Computed values

crystal & space group & case & theory & calculated E$_g$ (direct) [eV] & expt. \\
\hline
orthorhombic LaScO$_3$ (100) & Pnma, no. 62 & 11.5 Å film & PBE & 3.834 & bulk LaScO3 (Pnma): band gap = 6.0 eV (onset of optical conductivity) \\
GeO$_2$ & - & slab cut parallel to the (101) plane, about 7 Å thick & PBEsol & 2.252 & - \\